Computed values

At the r2SCAN meta-GGA level, Gd2 In1 Ni2 (P4/mbm, #127) shows a magnetization M of 2.9 Bohr magnetons per atom.
According to HISS, Ni2 Pt5 (I4/mmm, #139) (+1% uniaxial strain along [110]) (remark: doubtful: the cells may be in different spin or electronic states, so their differences needn't come from the stated change) has a magnetization M of 0.6 Bohr magnetons per atom.
At the SOGGA level, Al9 Co1 Mo1 Ru1 (R3, #146) shows a magnetization M of 0.1 Bohr magnetons per atom.
According to AM05, NaFe2Sb2 (I4/mmm) has a magnetization M of 0.8 Bohr magnetons per atom.
According to HSE06 hybrid DFT, FeCuO3 (R-3) (remark: doubtful) has a magnetization M of 0.0 Bohr magnetons per atom.
At the vdW-DF2 level, Ga1 Gd1 Hg1 (P63/mmc, #194) (+2% uniaxial strain along [1-100]) shows a magnetization M of 2.5 Bohr magnetons per atom.
At the DFT (PBEsol) level, Li2NiPbO4 (P2/m) shows a magnetization M of 0.2 Bohr magnetons per atom.
At the DFT (PBEsol) level, CoPtPdNi5 (P4/mmm) (-0.5% uniaxial strain along [110]) shows a magnetization M of 0.7 Bohr magnetons per atom.
At the HSE06 hybrid DFT level, Mn1 Se4 Si1 (C2/m, #12) shows a magnetization M of 0.5 Bohr magnetons per atom.
According to HSE06 hybrid DFT, NbMoIr2Co4 (Amm2) has a magnetization M of 0.9 Bohr magnetons per atom.
According to BEEF-vdW, C4H10Br2CuN10 (P-1, #2) has a magnetization M of 0.0 Bohr magnetons per atom.
According to DFT (PBEsol), Co2 Sn1 Ti1 (P4/mmm, #123) has a magnetization M of 0.4 Bohr magnetons per atom. As measured, Co2 Sn1 Ti1 (Fm-3m) has a saturation moment per atom of 0.48 μB.
At the PBEsol+SOC level, Bi2 Ca1 Mn2 (P-3m1, #164) (remark: not the ground state) shows a magnetization M of 1.7 Bohr magnetons per atom.
At the DFT (PBEsol) level, Ga2 Ir1 Mn2 Ni3 (P-4m2, #115) shows a magnetization M of 1.0 Bohr magnetons per atom.
At the optB88-vdW+SOC level, Cu3FeS4 (I-42m) shows a magnetization M of 0.3 Bohr magnetons per atom.
At the r2SCAN meta-GGA level, Cu1 K1 S3 U1 (Cmcm, #63) (+1% uniaxial strain along [001]) shows a magnetization M of 0.3 Bohr magnetons per atom.
According to DFT (PBEsol), C3 Hf5 Ta1 V1 (P3m1, #156) (at 1.5 GPa) has a magnetization M of 0.1 Bohr magnetons per atom.
According to SCAN+rVV10, Al2 Ge1 Mn1 (Cmcm, #63) (-3% biaxial strain in the (010) plane) has a magnetization M of 0.2 Bohr magnetons per atom.
According to r2SCAN+rVV10, Co3 Ni4 Ru1 Si4 (Cm, #8) has a magnetization M of 0.3 Bohr magnetons per atom.
According to r2SCAN meta-GGA, PtPdCo6Si4 (Pm) has a magnetization M of 0.4 Bohr magnetons per atom.
At the mBJ level, Cs2 F6 Re1 (P-3m1, #164) shows a magnetization M of 0.3 Bohr magnetons per atom.
According to HSE06 hybrid DFT, Cs3 Os1 S4 (I4/mmm, #139) has a magnetization M of 0.1 Bohr magnetons per atom.
According to OFR2, Br6 Cr1 Mg1 (R-3, #148) has a magnetization M of 0.3 Bohr magnetons per atom.
At the PBEsol+SOC level, Au1 Co2 Sn1 (P4/mmm, #123) (-1% biaxial strain in the (100) plane) shows a magnetization M of 0.3 Bohr magnetons per atom.